Calculated properties

## orthorhombic SiO2 (Pna2_1)
HSEsol results
calculated minimum direct band gap: 7.365 eV
expt.: SiO2 (P42/mnm): optical gap = 8.75 eV (single crystal, 290 K, optical absorption threshold)

## monoclinic ordered Ge1.5Sn1.5N4 (C2)
DFT (PBEsol) results
lattice parameter a: 9.979 Å
unit cell dimension b: 7.179 Å
lattice parameter c: 6.978 Å

## LuRh3B2 (P6/mmm)
DFT (PBE) results
average volume per atom: 13 Å3/atom

## monoclinic ordered Sn0.1Si0.4Ge0.5 (Cm)
optB88-vdW results
enthalpy of formation: 0.1 eV per atom